First-principles data

When MnPt₃O₆ in Cmmm, no. 65 is calculated with HSE06, the computed least direct gap is 1.29 eV and the computed band gap with spin-orbit coupling is 1.21 eV.
When La₄S₇ in I4̄2m, no. 121 is calculated with r2SCAN, the reflectance (450 nm) is 21 %, the reflectance (550 nm) is 16 %, the reflectance (633 nm) is 12 % and the reflectance (650 nm) is 12 %.
As measured, Li4P2S6 (trigonal P321) has a band gap of 3.74 eV (powder, diffuse reflectance spectroscopy). When lithium hexathiohypodiphosphate (Li₄P₂S₆) in P3̄m1, no. 164 is calculated with r2SCAN, the computed band gap is 3.06 eV.
We ran r2SCAN on LaScRu in P4/nmm, no. 129 and found that its mean Bader charge (La) is 0.96 e, its mean Bader charge (Sc) is 1.36 e and its mean Bader charge (Ru) is -2.31 e.
When RhPd₃ in Pm3̄m, no. 221 is calculated with r2SCAN, the volume is 14.8 Å³/atom.
When RhIrIn2 in Pmmm is calculated with r2SCAN, the permittivity at 633 nm (ε1) is 0.93 and the permittivity at 633 nm (ε2) is 14.
We ran r2SCAN on YScRuRh in F4̄3m, no. 216 and found that its interband ε2 (0.5 eV) is 54, its interband ε2 (0.75 eV) is 57, its interband ε2 (1 eV) is 23, its interband ε2 (1.25 eV) is 19, its interband ε2 (1.5 eV) is 15 and its interband ε2 (2 eV) is 9.3.
We ran r2SCAN on BaRhZn2 in R-3m and found that its mean Bader charge (Ba) is 1.22 e, its mean Bader charge (Rh) is -1.08 e and its mean Bader charge (Zn) is -0.07 e.
When Ca₃In₂N₄ in C2/c, no. 15 is calculated with r2SCAN, the electrons per atom (filled shells, In 5s) is 0.9, the band centre from the valence band top (filled shells, In 5s) is -6.18 eV, the electrons per atom (filled shells, In 5p) is 1.1, the band centre from the valence band top (filled shells, In 5p) is -2.80 eV, the electrons per atom (filled shells, N 2p) is 4.5 and the band centre from the valence band top (filled shells, N 2p) is -1.74 eV.
We ran r2SCAN+rVV10 on IrCl₆F₂ in P2₁/c, no. 14 and found that its field gradient Vzz (F) is 17.3 ×10²¹ V/m² and its field gradient's asymmetry (F) is 0.58.
When Rb₃InSe₃ in C2/m, no. 12 is calculated with r2SCAN+rVV10, the energy above hull is 0.0 meV/atom, the cohesive energy is 3.14 eV/atom and the density is 3.90 g/cm³.
We ran r2SCAN on SrNb₂O₃(PO₄)₂ in R3̄m, no. 166 and found that its electron density of states mass is 1.2 m_e, its effective density of conduction states at 300 K is 3.4e+19 per cm³, its distance to the next conduction band is 0.15 eV, its hole mass is 2.9 m_e, its hole density of states mass is 8.9 m_e and its effective density of valence states at 300 K is 6.6e+20 per cm³.
We ran r2SCAN on SrLaCu₁₀ in Pmmm, no. 47 and found that its mean Bader charge (Sr) is 1.34 e, its mean Bader charge (La) is 1.48 e and its mean Bader charge (Cu) is -0.28 e.
We ran r2SCAN+U on MgInVO₄ in P4₁, no. 76 and found that its electron mass (in the ab plane) is 42 m_e and its electron mass (along c) is 17 m_e.
We ran r2SCAN on In₄Sn₃O₁₂ in P1, no. 1 and found that its bulk modulus is 181 GPa.
When SrCu2GeSi in I4mm is calculated with r2SCAN, the electrons per atom (filled shells, Si 3p) is 3.4 and the band centre from the Fermi level (filled shells, Si 3p) is -2.91 eV.
We ran r2SCAN on BaLaMg₂Ru in P4/mmm, no. 123 and found that its electrons per atom (filled shells, Ru 4d) is 7.8 and its band centre from the Fermi level (filled shells, Ru 4d) is -2.00 eV.
When Mg₄In₂Bi in Cmcm, no. 63 is calculated with r2SCAN, the states at Fermi level with spin-orbit coupling is 0.38 per eV per atom.
We ran r2SCAN+rVV10 on HgPaCl₄ in Imma, no. 74 and found that its electron density of states mass is 4.5 m_e, its effective density of conduction states at 300 K is 2.4e+20 per cm³, its distance to the next conduction band of its spin is 0.06 eV, its distance to the conduction bottom of the other spin is 0.49 eV, its hole density of states mass is 13 m_e and its effective density of valence states at 300 K is 1.2e+21 per cm³.
When Rb4CuAgAs2 in C2/m is calculated with r2SCAN+rVV10, the nearest neighbours (Cu–As) is 2.33 Å, the nearest neighbours (Ag–As) is 2.53 Å and the nearest neighbours (Rb–As) is 3.53 Å.
We ran r2SCAN on In6Ga7 in R-3m and found that its width of hyperbolic range is 0.00 eV and its mean interband ε2 from 800 to 2500 nm is 107.
We ran r2SCAN on LaCu₃Si₂ in C2/m, no. 12 and found that its interband ε2 (0.5 eV) is 57, its interband ε2 (0.75 eV) is 37, its interband ε2 (1 eV) is 30, its interband ε2 (1.25 eV) is 23, its interband ε2 (1.5 eV) is 21 and its interband ε2 (2 eV) is 17.
We ran r2SCAN on Ca₂Au₅Al₃ in Cmc2₁, no. 36 and found that its electrons per atom (filled shells, Au 5d) is 9.7, its band centre from the Fermi level (filled shells, Au 5d) is -5.10 eV, its electrons per atom (filled shells, Al 3p) is 2.5 and its band centre from the Fermi level (filled shells, Al 3p) is -3.34 eV.
We ran r2SCAN+rVV10 shifted to the HSE06 gap on KHgPuS₃ in Cmcm, no. 63 and found that its refractive index at long wavelengths is 2.34, its electronic permittivity is 5.50, its refractive index at 589 nm is 2.62, its birefringence at long wavelengths is 0.228, its birefringence at 589 nm is 0.418 and its onset of direct absorption at 1 per μm is 2.07 eV.